[r2SCAN] PtPd₅As [P4/mmm], -0.75% (001) biaxial strain: lattice parameter a = 3.930 Å, c = 7.076 Å, ρ_calc = 12.19 g/cc, ⟨dNN⟩ = 2.562 Å, minimum first-shell distance around As = 2.476 Å, longest As–neighbour distance in the first coordination sphere = 2.476 Å
[PBEsol] In3GaAs2Sb2 [Fmm2], -0.75% biaxial strain in the (001) plane: lattice parameter a = 8.665 Å, unit-cell parameter b = 8.710 Å, c = 12.48 Å, ρ_calc = 5.692 g/cc, ⟨dNN⟩ = 2.591 Å, minimum first-shell distance around In = 2.647 Å
[r2SCAN] Mg2Cu3Si-type Mn₂Co₃Ge, -0.5% (112̄0) biaxial strain: lattice parameter a = 4.755 Å, c = 7.754 Å, ρ_calc = 7.825 g/cc, ⟨dNN⟩ = 2.459 Å, minimum first-shell distance around Mn = 2.758 Å, longest Mn–neighbour distance in the first coordination sphere = 2.958 Å; vs experiment: unstrained Mn2Co3Ge (P63/mmc): a = 4.803, c = 7.739 Å (X-ray diffraction)
[r2SCAN] AgCoRhF₆ [P312]: lattice parameter a = 5.350 Å, c = 5.075 Å, ρ_calc = 5.065 g/cc, ⟨dNN⟩ = 2.049 Å
[HSE06] BaIrPtO₆ [P312]: lattice parameter a = 5.259 Å, c = 5.735 Å, ρ_calc = 7.501 g/cc, ⟨dNN⟩ = 2.026 Å, minimum first-shell distance around Pt = 1.998 Å, longest Pt–neighbour distance in the first coordination sphere = 1.998 Å
[PBEsol] MnFe4 [C2/m]: lattice parameter a = 11.56 Å, unit-cell parameter b = 3.962 Å, c = 2.408 Å, ρ_calc = 8.461 g/cc, ⟨dNN⟩ = 2.408 Å, angle β between the conventional lattice vectors a and c = 98.02 deg
[r2SCAN] Sr₂Sn₂Bi [Cmmm]: lattice parameter a = 4.550 Å, unit-cell parameter b = 16.02 Å, c = 4.636 Å, ρ_calc = 6.111 g/cc, ⟨dNN⟩ = 3.153 Å
[r2SCAN] SrMg₂Zn₆ [Immm]: lattice parameter a = 4.159 Å, unit-cell parameter b = 7.159 Å, c = 12.30 Å, ρ_calc = 4.791 g/cc, ⟨dNN⟩ = 2.598 Å
[PBEsol] LiErS2 [R-3m]: lattice parameter a = 3.855 Å, c = 17.92 Å, ρ_calc = 5.148 g/cc, ⟨dNN⟩ = 2.678 Å; vs experiment: a = 3.875, c = 18.63 Å (α-NaFeO2 type, X-ray diffraction)
[PBEsol] Ni₃Ag [Pmm2]: lattice parameter a = 2.575 Å, unit-cell parameter b = 4.156 Å, c = 4.499 Å, ρ_calc = 9.792 g/cc, ⟨dNN⟩ = 2.481 Å
[HSE06] K₄TlInCl₆ [C2/m]: lattice parameter a = 7.821 Å, unit-cell parameter b = 13.61 Å, c = 7.822 Å, ρ_calc = 2.912 g/cc, ⟨dNN⟩ = 3.171 Å, angle β between the conventional lattice vectors a and c = 109.4 deg
[HSE06] AgAuGa₂Se₄ [I4̄]: lattice parameter a = 5.962 Å, c = 11.17 Å, ρ_calc = 6.359 g/cc, ⟨dNN⟩ = 2.480 Å, minimum first-shell distance around Ag = 2.649 Å, longest Ag–neighbour distance in the first coordination sphere = 2.649 Å
[HSE06] Sr₂LuBiO₆ [C2/m], +0.8% (010) biaxial strain: lattice parameter a = 10.26 Å, unit-cell parameter b = 5.884 Å, c = 5.975 Å, ρ_calc = 7.380 g/cc, ⟨dNN⟩ = 2.189 Å, minimum first-shell distance around Lu = 2.198 Å
[PBEsol] EuAg₂Si₂ [I4/mmm], +1.6% (110) biaxial strain: lattice parameter a = 4.216 Å, c = 10.68 Å, ρ_calc = 7.422 g/cc, ⟨dNN⟩ = 2.599 Å, minimum first-shell distance around Eu = 3.160 Å, longest Eu–neighbour distance in the first coordination sphere = 3.401 Å; vs experiment: unstrained EuAg2Si2 (I4/mmm): a = 4.309, c = 10.49 Å (diffraction)
[r2SCAN] Sc₂Ni₂Zn [Immm], external pressure of 4 GPa: lattice parameter a = 4.043 Å, unit-cell parameter b = 5.098 Å, c = 7.372 Å, ρ_calc = 5.960 g/cc, ⟨dNN⟩ = 2.455 Å, minimum first-shell distance around Ni = 2.327 Å
[PBEsol] Tl₂CrF₆ [P3̄m1]: lattice parameter a = 5.782 Å, c = 4.812 Å, ρ_calc = 6.851 g/cc, ⟨dNN⟩ = 2.074 Å
[r2SCAN] MnRu₄Pb₃ [I4/mmm], +0.8% (001) biaxial strain: lattice parameter a = 4.624 Å, c = 12.81 Å, ρ_calc = 13.10 g/cc, ⟨dNN⟩ = 2.783 Å, minimum first-shell distance around Mn = 2.795 Å, longest Mn–neighbour distance in the first coordination sphere = 2.795 Å
[r2SCAN] HfTi₃O₈ [Cm], +1% (100) biaxial strain: lattice parameter a = 10.43 Å, unit-cell parameter b = 3.884 Å, c = 7.733 Å, ρ_calc = 5.130 g/cc, ⟨dNN⟩ = 1.946 Å, minimum first-shell distance around Hf = 2.004 Å
[r2SCAN] CoPtNi₂Si₄ [I4mm], +1.2% (001) biaxial strain: lattice parameter a = 3.704 Å, c = 14.16 Å, ρ_calc = 8.272 g/cc, ⟨dNN⟩ = 2.308 Å, minimum first-shell distance around Ni = 2.299 Å, longest Ni–neighbour distance in the first coordination sphere = 2.299 Å
[HSE06+D3] C₆H₆Se₄ [P2₁], external pressure of 0.5 GPa: lattice parameter a = 6.439 Å, unit-cell parameter b = 9.458 Å, c = 7.494 Å, ρ_calc = 2.922 g/cc, ⟨dNN⟩ = 1.335 Å, minimum first-shell distance around H = 1.084 Å
[r2SCAN+D3(BJ)] C₂₈H₂₂O₂S₄ [P2₁/c], external pressure of 1 GPa: lattice parameter a = 10.43 Å, unit-cell parameter b = 5.290 Å, ρ_calc = 1.561 g/cc, ⟨dNN⟩ = 1.191 Å, minimum first-shell distance around C = 1.077 Å, longest C–neighbour distance in the first coordination sphere = 1.438 Å; vs experiment: C28H22O2S4 (P21/c): a = 10.771, b = 5.514, c = 20.877 Å (single crystal, 293 K, single-crystal X-ray diffraction, on the paper's own axes)
[r2SCAN] In₂Ga₂AsSb₃ [R3̄m]: lattice parameter a = 4.069 Å, c = 41.24 Å, ρ_calc = 6.819 g/cc, ⟨dNN⟩ = 2.832 Å, minimum first-shell distance around In = 2.828 Å, longest In–neighbour distance in the first coordination sphere = 3.106 Å
[r2SCAN] Sr₆AsP₂At₃ [C2/m]: lattice parameter a = 7.948 Å, unit-cell parameter b = 13.77 Å, c = 16.25 Å, ρ_calc = 4.894 g/cc, ⟨dNN⟩ = 3.190 Å, angle β between the conventional lattice vectors a and c = 99.38 deg
[HSE06+D3] beta-acetonitrile (C2H3N) [Cmc21], +4.5% uniaxial strain along [010]: lattice parameter a = 5.927 Å, unit-cell parameter b = 5.432 Å, ρ_calc = 1.105 g/cc, ⟨dNN⟩ = 1.112 Å, minimum first-shell distance around C = 1.091 Å, longest C–neighbour distance in the first coordination sphere = 1.155 Å; vs experiment: C2H3N (Cmc21): a = 6.187, b = 5.282, c = 7.887 Å (206 K, diffraction, on the paper's own axes)
[r2SCAN+D3(BJ)] 3R-TaS₂, -0.5% [11̄00] uniaxial strain: lattice parameter a = 3.310 Å, c = 18.31 Å, ρ_calc = 7.002 g/cc, ⟨dNN⟩ = 2.462 Å, minimum first-shell distance around S = 2.461 Å, longest S–neighbour distance in the first coordination sphere = 2.468 Å; vs experiment: unstrained TaS2 (3R, R3m): a = 3.32, c = 17.9 Å; unstrained TaS2 (hexagonal, P63/mmc): density 6.86 g/cm³
[r2SCAN] ZrTaSi [I4/mmm]: lattice parameter a = 3.847 Å, c = 14.73 Å, ρ_calc = 9.147 g/cc, ⟨dNN⟩ = 2.753 Å
[PBEsol] Co3Cu3Al2 [Amm2], +1.5% biaxial strain in the (001) plane: lattice parameter a = 4.155 Å, unit-cell parameter b = 5.113 Å, c = 8.665 Å, ρ_calc = 7.602 g/cc, ⟨dNN⟩ = 2.486 Å, minimum first-shell distance around Al = 2.490 Å
[r2SCAN] TaSbRh₆ [P4/mmm], -2.4% [110] uniaxial strain: lattice parameter a = 3.852 Å, c = 7.888 Å, ρ_calc = 13.06 g/cc, ⟨dNN⟩ = 2.687 Å, minimum first-shell distance around Rh = 2.687 Å, longest Rh–neighbour distance in the first coordination sphere = 2.806 Å
[HSE06] K₃Rb₃H₄F₂ [C2]: lattice parameter a = 7.016 Å, unit-cell parameter b = 12.20 Å, c = 7.013 Å, ρ_calc = 2.444 g/cc, ⟨dNN⟩ = 2.778 Å, angle β between the conventional lattice vectors a and c = 109.7 deg
[HSE06+D3] AsOF [Cc], +1% (100) biaxial strain: lattice parameter a = 4.620 Å, unit-cell parameter b = 9.950 Å, c = 4.636 Å, ρ_calc = 3.430 g/cc, ⟨dNN⟩ = 1.774 Å, minimum first-shell distance around F = 1.779 Å
[HSE06+D3] C₃HBrTe₃ [P2₁/c], external pressure of 4 GPa: lattice parameter a = 3.971 Å, unit-cell parameter b = 11.07 Å, c = 14.43 Å, ρ_calc = 5.244 g/cc, ⟨dNN⟩ = 1.689 Å
[rVV10] 1T-VSe₂ [P3̄m1]: lattice parameter a = 3.415 Å, c = 6.179 Å, ρ_calc = 5.559 g/cc, ⟨dNN⟩ = 2.519 Å, minimum first-shell distance around V = 2.519 Å, longest V–neighbour distance in the first coordination sphere = 2.519 Å; vs experiment: a = 3.355, c = 6.134 Å (CdI2 type)